Simulation summary

According to rev-vdW-DF2, rhombohedral PbSi₃C₃Sn (R3m, #160) has a crystal density of 6.086 g/cc, an average nearest-neighbor distance ⟨dNN⟩ of 2.064 Å, a unit-cell parameter a of 3.138 Å, a lattice parameter c of 42.83 Å and a mean first-shell distance ⟨R⟩ for the Pb site of 2.809 Å.
At the AM05 level, w-aluminum nitride ((0001) in-plane biaxial strain of +0.75%) shows an atomic volume of 10.6 Å3/atom. As measured, unstrained AlN (P63mc) has a volume of 10.43 Å³/atom (diffraction).